DFT results

crystal & symmetry & functional & enthalpy of formation [eV per atom] & lab value \\
\hline
FeNi$_{2}$LiO$_{6}$ & R$\bar{3}$ & r2SCAN+U & -1.18 & - \\
WLa$_{2}$O$_{6}$ & P2$_{1}$2$_{1}$2$_{1}$ & r2SCAN meta-GGA & -3.27 & WLa2O6 (phase not stated): formation enthalpy -2807 kJ/mol \\
AlLuF$_{6}$ & P312 & r2SCAN meta-GGA & -4.08 & - \\
chalcostibite CuSbS$_{2}$ & - & r2SCAN+rVV10 & -0.33 & formation enthalpy -126.9 kJ/mol (powder, 298 K, EMF with a Cu+ solid electrolyte) \\
Mg2HgGa & Fm-3m & GGA-PBEsol & -0.21 & - \\
ScCaO$_{2}$ & I4$_{1}$/amd & r2SCAN meta-GGA & -3.10 & - \\
NbBeB & Immm & r2SCAN meta-GGA & -0.66 & - \\
Ba3Pd2Bi2S & R-3m & r2SCAN meta-GGA & -1.23 & - \\
gersdorffite (NiAsS) & P2$_{1}$3 & r2SCAN meta-GGA & -0.38 & - \\
FeSr$_{2}$H$_{6}$ & Fm$\bar{3}$m & r2SCAN meta-GGA & -0.58 & - \\
D022 Al$_{3}$V & - & r2SCAN meta-GGA & -0.34 & formation enthalpy -111 kJ/mol (at 298 K, by calorimetry) \\
Zr2Pt & I4/mmm & r2SCAN meta-GGA & -0.78 & - \\
MoNbLiO$_{6}$ & R3 & r2SCAN meta-GGA & -2.46 & - \\
AlGeTe3 & P-1 & r2SCAN+D4 & -0.20 & - \\
rock-salt HgPo & - & r2SCAN+rVV10 & 0.01 & - \\
Pb$_{2}$TlPdI & P4/mmm & r2SCAN+rVV10 & -0.14 & - \\